Calculated properties

Crystal, Symmetry, Case, Method, Remark, Volume per atom [Å^3/atom], expt.
CsCl-type TlI, Pm-3m, -, PBEsol, -, 35.4, volume 36.99 Å³/atom (diffraction)
tetragonal CaH2GeO4, "I-42d, tetragonal", at 3 GPa, LDA, -, 9.6, -
monoclinic Nb2LiKO6, "C2, monoclinic", -, r2SCAN, -, 13.9, -
fcc Ag, -, at 5 GPa, MACE-MPA-0 (machine-learned potential), -, 17.1, Ag (Fm-3m) at ambient pressure: volume 17.06 Å³/atom (diffraction)
half-Heusler BiNiLu, -, -, SevenNet-l3i5 (machine-learned potential), -, 21.9, -
Ba2AgSb, Fm-3m, -, PET-OMat-S (machine-learned potential), -, 36.9, -
vacancy-ordered double perovskite TiCs2Cl6, -, -, PW91, -, 33.0, volume 29.64 Å³/atom (diffraction)
hexagonal Sn2Cu3Ag3, "P-6m2, hexagonal", +2.4% [1-100] uniaxial strain, r2SCAN, -, 16.7, -
tetragonal Sn2AlLiP4, "I-4, tetragonal", at 3 GPa, PET-OMat-S (machine-learned potential), -, 22.2, -
tetragonal Pb2SnCa, "P4/mmm, tetragonal", -, r2SCAN, -, 28.8, -
hexagonal ordered Hf0.5Ti0.5C, "P-6m2, hexagonal", -, MACE-MPA-0 (machine-learned potential), doubtful: it relaxed to a cell whose proportions differ from the given one's by over 8%, 11.5, -
cubic spinel In2ZnO4, -, +1% [111] uniaxial strain, PBE, -, 13.3, -
orthorhombic Co3Fe4Mn, "Cmm2, orthorhombic", under biaxial strain of -0.75% in the (001) plane, PBE, -, 11.3, -
LaYAl2O6, R32, +1.6% biaxial strain in the (0001) plane, MACE-MPA-0 (machine-learned potential), -, 11.1, -
orthorhombic Ta2O5, "Pbam, orthorhombic", -, PBEsol, -, 17.4, Ta2O5 (Pmmm): volume 12.73 Å³/atom (diffraction)
hexagonal La2O3, -, -, WC, -, 16.1, La2O3 (Ia-3): volume 18.62 Å³/atom (diffraction)